DFT results

r2SCAN meta-GGA run on orthorhombic Cs2TlCuF6 (Cmmm) finished: mean atomic volume = 18 A^3/atom
HSEsol run on tetragonal RbPb2ClF4 (P4mm) finished: mean atomic volume = 20 A^3/atom
r2SCAN meta-GGA run on tetragonal Li3OsO4 (I4/mmm) finished: mean atomic volume = 9 A^3/atom
r2SCAN meta-GGA run on orthorhombic Ag2PbGeS4 (Ama2) finished: mean atomic volume = 23 A^3/atom
r2SCAN meta-GGA run on rhombohedral KCrO2 (potassium chromite) (R-3m) finished: mean atomic volume = 12 A^3/atom; vs experiment: volume 11.97 Å³/atom (diffraction)
DFT (PBEsol) run on tetragonal Ti5Sn2Si (I4/mcm) finished: mean atomic volume = 17 A^3/atom
r2SCAN meta-GGA run on tetragonal Rb2CoCrO4 (I-4) finished: mean atomic volume = 16 A^3/atom
r2SCAN meta-GGA run on tetragonal CaAcF5 (I41md) finished: mean atomic volume = 14 A^3/atom
DFT (PBE) run on NaOH (C2/c) finished: mean atomic volume = 12 A^3/atom; vs experiment: NaOH (P21/m): volume 10.98 Å³/atom (diffraction)
r2SCAN+D4 run on Bi2O2Se (P-3) finished: mean atomic volume = 20 A^3/atom; vs experiment: Bi2O2Se (I4/mmm): volume 18.49 Å³/atom (diffraction)
r2SCAN+U run on trigonal FeF2 (iron(II) fluoride) (P-31m) finished: mean atomic volume = 12 A^3/atom; vs experiment: FeF2 (P42/mnm): volume 12.17 Å³/atom (diffraction)
r2SCAN meta-GGA run on orthorhombic Sc2FeSi2 (Immm) finished: mean atomic volume = 16 A^3/atom
HSE06 hybrid DFT run on BeMn2O4 (Pnma) finished: mean atomic volume = 9 A^3/atom
r2SCAN+rVV10 run on AgAu2I3 (Cmc21) finished: mean atomic volume = 32 A^3/atom
DFT (PBE) run on orthorhombic K2CrS2 (Ibam) finished: mean atomic volume = 27 A^3/atom
DFT (PBE) run on tetragonal Np2Pt2In (P4/mbm) finished: mean atomic volume = 22 A^3/atom